Q: What does r²SCAN give for InF3 (Pm-3m)?
A: The average volume per atom is 17.8 Å³ per atom.
Experimentally, InF3 (R-3c) has a volume of 15.19 Å³/atom (diffraction).

Task: estimate the PET-OMAD-S (machine-learned potential) result for rhombohedral ordered In1.5Ga0.5O3 (R3).
Answer: average volume per atom 11.9 Å³ per atom

Task: estimate the PBE+D3(BJ) result for rhombohedral Mn3VO8 (R-3m) (uniaxial [11-20] strain of +0.75%).
Answer: average volume per atom 11.0 Å³ per atom

Task: estimate the MACE-MPA-0+D3(BJ) (machine-learned potential) result for LaCuOTe (P4/nmm).
Answer: average volume per atom 19.6 Å³ per atom